First-principles data

crystal; symmetry; case; theory; result; measured
α-NbO2; I41/a; -; rev-vdW-DF2; volume per atom 11.9 Å³/atom; volume = 11.71 Å³/atom (diffraction)
RuIn₃; P4₂/mnm, no. 136; -; PBEsol; E_form -0.15 eV per atom; -
Ag2HgSiSeTe3; Cm; Cm order with 67% unlike pairs; HSE06; theoretical bandgap 0.90 eV; -
V₅CuFe₄; P4/mmm, no. 123; -; rVV10; net spin moment 0.14 μB per atom; -